PET-OMat-S (machine-learned potential) predicts that orthorhombic NiPdGe2 (Pmm2) has an elastic stiffness coefficient c44 of 51.96 GPa, a Poisson's ratio ν_H in the Hill approximation of 0.363, a longitudinal wave velocity of the polycrystalline aggregate of 4.422 km s⁻¹, an isotropic aggregate V_S of 2.052 km s⁻¹ and an elastic-constant Debye temperature T_D of 280.7 K.
GGA-PBE gives SrIn2P2 (P63/mmc) a computed largest E_g near the Fermi energy of 0.215 eV and a computed highest occupied to lowest unoccupied eigenvalue gap of 0.215 eV.
LDA predicts that a sheet of Pt3SeS5 (R3) (2 layers) has a computed band gap of 0.59 eV.
PBE+D3(BJ) predicts that Te substituting for Cl in ScCl3 (R-3) (under +1.5% of biaxial strain in the (0001) plane, 1 in 24) has a cell length a of 6.447 Å, a unit-cell parameter c of 17.88 Å, an average bond length at the dopant site (2 nearest neighbors) of 2.874 Å and a volume change per atom of 1.402 %.
MACE-MPA-0+D3(BJ) (machine-learned potential) gives ZrGeSi4N8 (Pm) a volume per atom of 11.7 Å3/atom.
GGA-PBEsol predicts that a (100)-oriented film of MoWSi4 (t_film ≈ 8 Å, surface ∥ parent {001}_tet) has a density of electronic states g(E) within roughly 0.2 eV on either side of the Fermi level of 0.568 states/eV per atom.
r²SCAN+rVV10 gives the (110) face of rutile (TiO2) (6.5 Å thick) a VBM depth below vacuum of 7.84 eV. When the (110) surface of TiO2 (P42/mnm) is measured, the ionisation energy is 8 eV ((110) face).
PBE+D3(BJ) predicts that a 2D slab of trigonal HfSTe (P3m1) (layer number N = 1) has an average distance from each atom to its closest neighbor of 2.655 Å, a thickness excluding van der Waals radii of 3.226 Å and a cell length a of 3.758 Å.
PBE+D4 predicts that monoclinic LiNaCO3 (C2/m) has an E_f of -1.75 eV per atom.
r²SCAN+rVV10 gives neutral V_Cs in cubic Cs2SiF6 (Fm-3m) (36-site supercell, all Δμ = 0 relative to the elemental phases) a formation energy of 8.14 eV.
GGA-PBE gives orthorhombic GaInTe2 (I222) a volume per atom of 30.9 Å3/atom.
LDA gives the (010) face of monoclinic CoZr2P (P2_1/m) (3.6 Å thick) a density of electronic states g(E) within roughly 0.2 eV on either side of the Fermi level of 1.041 states/eV per atom.
r²SCAN gives the (110) face of cubic NiSi2 (Fm-3m) (13.5 Å thick) a density of electronic states g(E) within roughly 0.2 eV on either side of the Fermi level of 0.264 states/eV per atom.
rev-vdW-DF2 predicts that Pd substituting for Li in ferroelectric LiTaO3 (R3c) (1 in 8) (remark: doubtful: it includes the strain energy of another functional's geometry) has a ΔE_sub of 5.52 eV.
r²SCAN predicts that rhombohedral Ga3InPSb3 (R3m) (remark: doubtful: it includes the strain energy of another functional's geometry) has an E_f of -0.24 eV per atom.
SevenNet-0+D3(BJ) (machine-learned potential) gives monoclinic Cd3Zn2MgO6 (C2) a volume per atom of 14.2 Å3/atom.
r²SCAN predicts that the (110) surface of GdS (Fm-3m) (5.9 Å film) (remark: not the ground state; doubtful: it includes the strain energy of another functional's geometry) has a surface energy σ of 1.11 J/m2.
PET-OMat-S (machine-learned potential) predicts that the (110) surface of LiZn (Pm-3m) (8.6 Å film) has a surface energy σ of 0.55 J/m2.
GGA-PBE predicts that the (11-20) face of trigonal AlScYN3 (P3m1) (8.0 Å thick) has a VBM depth below vacuum of 2.89 eV.
GGA-PBE predicts that rhombohedral CrAgSe2 (R3m) has a volume per atom of 21.4 Å3/atom. Measurements on CrAgSe2 (R3m) find a volume of 20.66 Å³/atom (4 K, diffraction).
LDA gives a sheet of NbSe2 (P63/mmc) (4 layers) a WF of 5.86 eV. As measured, NbSe2 (P63/mmc) has a work function of 5.9 eV.
r²SCAN predicts that Nb_Ti (6-fold site) in monoclinic TiHfO4 (Cm) (x_Nb = 25%) has a total spin magnetic moment of the cell of 1 Bohr magnetons and a maximum local spin moment of 0.373 Bohr magnetons.
r²SCAN+rVV10 predicts that hexagonal Sn3La5 (P6_3/mcm) has a density of electronic states g(E) within roughly 0.4 eV on either side of the Fermi level of 0.901 states/eV per atom.
PBE+D3(BJ) predicts that the (11-20) face of rhombohedral Al2NP (R-3m) (4.7 Å thick) has a WF of 4.68 eV.
r²SCAN predicts that As_Si (next to 6 Si, 5 Ti and 1 W) in monoclinic Ti3WSi2Ge2 (Pm) (sublattice concentration 1/8) has a cell length a of 4.952 Å, a unit-cell edge length b of 3.075 Å, a unit-cell parameter c of 8.103 Å, an average bond length at the dopant site (12 nearest neighbors) of 2.849 Å and a volume change per atom of 0.644 %.
rev-vdW-DF2 predicts that the (11-20) face of hexagonal TaB2 (7.7 Å thick) has a density of electronic states g(E) within roughly 0.2 eV on either side of the Fermi level of 0.239 states/eV per atom.
GGA-PBE predicts that the (10-10) surface of wurtzite AlN (P63mc) (5.4 Å film) has a surface energy σ of 1.98 J/m2.
GGA-PBEsol gives Sr5SbP2O12 (P2/m) a density of electronic states g(E) within roughly 0.4 eV on either side of the Fermi level of 0.110 states/eV per atom.
GGA-PBEsol gives the (001) face of monoclinic ZnMg2 (C2/m) (7.1 Å thick) (remark: doubtful: the k-mesh, or the interpolation on it, may be too coarse) a density of electronic states g(E) within roughly 0.2 eV on either side of the Fermi level of 0.472 states/eV per atom.
HSE06+D3(BJ) gives the (110) face of 3C-SiC (film thickness: 6.2 Å, termination: H) a VBM depth below vacuum of 5.82 eV.
r²SCAN gives a (11-20)-oriented film of WZrC2 (≈9-Å-thick layer with the outermost W substituted by Ti, indices in the ordered crystal's lattice basis) a density of electronic states g(E) within roughly 0.2 eV on either side of the Fermi level of 0.325 states/eV per atom and a maximum local spin moment of 0.000 Bohr magnetons.
GGA-PBE gives orthorhombic Fe3Mn3Ge2 (Amm2) a cell length a of 4.167 Å, a unit-cell edge length b of 5.156 Å and a unit-cell parameter c of 8.908 Å.